{"formula": "trigonal K₃Ta₂BiO₉", "sg": "No. 164", "xc": "MACE-MPA-0 (machine-learned potential)", "elastic constant C44 [GPa]": 110.5, "Poisson's ratio (Hill average)": 0.226, "longitudinal speed of sound in a polycrystal [km/s]": 6.343, "transverse speed of sound in a polycrystal [km/s]": 3.775, "elastic Debye temperature [K]": 518.2}
{"formula": "LaMo2Si2C", "sg": "P4/mmm", "case": "+0.8% uniaxial strain along [110]", "xc": "HSE06", "volume [Å³ per atom]": 16}
{"formula": "trigonal zinc sulfide (ZnS)", "sg": "No. 156", "case": "biaxially strained by -2% in the (11-20) plane", "lab value": "unstrained ZnS (8-layer polytype, P63mc): volume 19.71 Å³/atom (diffraction)", "xc": "PBEsol", "volume [Å³ per atom]": 19}
{"formula": "orthorhombic In₂SeS", "sg": "No. 31", "xc": "r2SCAN", "volume [Å³ per atom]": 26}
{"formula": "W2CrFe", "sg": "Fm-3m", "xc": "MACE-MPA-0 (machine-learned potential)", "bulk modulus [GPa]": 288}
{"formula": "hexagonal Pd₅In", "sg": "No. 189", "xc": "HSE06", "remark": "without LO-TO splitting", "highest zone-center phonon [cm⁻¹]": 205}
{"formula": "trigonal TiSnS₄", "sg": "No. 164", "xc": "PBEsol+DMFT", "largest lasting moment of a d shell in the paramagnet [μB]": 0.044, "largest instantaneous moment of a d shell [μB]": 1.422}
{"formula": "monoclinic ZrSe₂I₂", "sg": "No. 12", "xc": "LDA", "volume [Å³ per atom]": 31}
{"formula": "rhombohedral In₄BP₅", "sg": "No. 160", "xc": "LDA", "remark": "doubtful: it includes the strain energy of another functional's geometry", "formation energy [eV per atom]": 0.0}
{"formula": "cubic In₇AlSb₈", "sg": "No. 216", "xc": "r2SCAN", "lowest optical phonon at the zone centre (negative if imaginary) [cm⁻¹]": 34.18, "mean lattice thermal conductivity at 300 K [W/(m K)]": 11.57, "mean lattice thermal conductivity at 300 K with a single isotope of each element [W/(m K)]": 11.64}
{"formula": "tetragonal Ti₂NbWAl₂", "sg": "No. 107", "xc": "r2SCAN", "density [g/cm³]": 7.253, "mean distance to the nearest neighbour [Å]": 2.761, "lattice constant a [Å]": 4.659, "lattice constant c [Å]": 17.99, "mean distance from Ti to its 8 nearest neighbours [Å]": 2.768, "mean distance from Nb to its 8 nearest neighbours [Å]": 2.776}
{"formula": "ZnHgTe2", "sg": "P3m1", "xc": "HSE06", "theoretical band gap [eV]": 0.7}
{"formula": "Mg2ScAg", "sg": "P4mm", "xc": "PBEsol", "formation energy [eV per atom]": -0.2}
{"formula": "tetragonal CaAuAg₃", "sg": "No. 107", "xc": "PBEsol", "lowest optical phonon at the zone centre (negative if imaginary) [cm⁻¹]": 73.86}
{"formula": "tetragonal Mg₂CuInS₄", "sg": "No. 121", "xc": "r2SCAN", "electron effective mass [electron masses]": 0.23}
{"formula": "triclinic CaGe₂O₅", "case": "biaxially strained by +2% in the (100) plane", "lab value": "unstrained CaGe2O5 (P-1): volume 11.35 Å³/atom (diffraction)", "xc": "r2SCAN+D3(BJ)-ATM", "volume [Å³ per atom]": 12}
{"formula": "tetragonal MgLa₂Y", "sg": "No. 99", "case": "biaxially strained by +1.6% in the (001) plane, cell otherwise fixed", "xc": "HSE06", "theoretical band gap [eV]": 0.0}
{"formula": "tetragonal Ti₄Zn", "sg": "No. 139", "case": "biaxially strained by +1.2% in the (100) plane", "xc": "HSE06", "volume [Å³ per atom]": 17}
{"formula": "rhombohedral scandium(III) selenide (Sc₂Se₃)", "sg": "No. 167", "xc": "r2SCAN", "volume [Å³ per atom]": 24}
{"formula": "hexagonal KInSi", "sg": "No. 187", "xc": "r2SCAN+D3(BJ)", "theoretical band gap [eV]": 0.2}
{"formula": "half-Heusler ZrIrAs", "xc": "PBEsol", "remark": "without LO-TO splitting", "highest zone-center phonon [cm⁻¹]": 221}
{"formula": "SiO2", "sg": "Ibam", "case": "-3.6% biaxial strain in the (010) plane", "lab value": "unstrained SiO2 (P42/mnm): optical gap 8.75 eV (single crystal, 290 K, optical absorption threshold)", "xc": "LDA", "theoretical smallest direct gap [eV]": 5.765}
{"formula": "rhombohedral ZrOHI", "sg": "No. 166", "xc": "r2SCAN+rVV10", "theoretical smallest direct gap [eV]": 2.552}
{"formula": "trigonal VHfMoC₃", "sg": "No. 164", "xc": "r2SCAN", "formation energy [eV per atom]": -0.5}
{"formula": "monoclinic Y₄SeS₃Te₂", "sg": "No. 5", "xc": "HSE06", "mean distance from Se to its 4 nearest neighbours [Å]": 2.819, "mean distance from S to its 4 nearest neighbours [Å]": 2.733}
{"formula": "rhombohedral In₂Ga₃As₄Sb", "sg": "No. 160", "case": "biaxially strained by +2% in the (0001) plane", "xc": "GFN1-xTB (tight binding)", "volume [Å³ per atom]": 27}
{"formula": "scheelite-type ScVO4", "sg": "I41/a", "case": "+0.75% biaxial strain in the (001) plane", "lab value": "unstrained ScVO4 (I41/amd): volume 11.79 Å³/atom (296 K, diffraction)", "xc": "PBEsol+U", "volume [Å³ per atom]": 10}
{"formula": "monoclinic ZnGa₂SeS₃", "sg": "No. 8", "xc": "HISS+SOC", "electron effective mass [electron masses]": 0.22}
{"formula": "Sn5Ge4Si", "sg": "R3m", "xc": "PBEsol+D3(BJ)", "density of states within about 0.2 eV of the Fermi level [states/eV per atom]": 0.150}
{"formula": "cubic TiRhCuSn", "sg": "No. 216", "xc": "PBEsol", "lowest optical phonon at the zone centre (negative if imaginary) [cm⁻¹]": 107.4}
{"formula": "tetragonal TaCu₂Zn₃", "sg": "No. 123", "xc": "PET-OMat-S (machine-learned potential)", "elastic constant C44 [GPa]": 97.02, "Poisson's ratio (Hill average)": 0.320, "longitudinal speed of sound in a polycrystal [km/s]": 4.401, "transverse speed of sound in a polycrystal [km/s]": 2.266, "elastic Debye temperature [K]": 313.3}
{"formula": "orthorhombic Mn₅Fe", "sg": "No. 65", "xc": "r2SCAN", "remark": "doubtful", "lowest optical phonon at the zone centre (negative if imaginary) [cm⁻¹]": 171.5}